| Crystal | Symmetry | Method | Volume [Å³/atom] | expt. |
|---|---|---|---|---|
| Al2NiNb | I-4m2, no. 119 | PET-OMat-S (machine-learned potential) | 15 | - |
| yttrium sesquioxide (Y2O3) | R-3c, no. 167 | DFT (PBE) | 15 | Y2O3 (Ia-3): volume 14.91 Å³/atom (diffraction) |
| PdAg2H4 | I4/mmm, no. 139 | r2SCAN meta-GGA | 11 | - |
| Sn3VO8 | Immm, no. 71 | DFT (PBEsol) | 12 | - |
| Sc3Ga2B4Al3N12 | P3, no. 143 | DFT (PBEsol) | 10 | - |
| Ca2Cs2BrCl5 | I4/mmm, no. 139 | PET-OMat-S+D3(BJ) (machine-learned potential) | 32 | - |
| NiPd2RuGe2 | P4/nmm, no. 129 | SevenNet-0 (machine-learned potential) | 15 | - |
| ZnCd2SSe2 | I-4m2, no. 119 | Stillinger-Weber (force field) | 25 | - |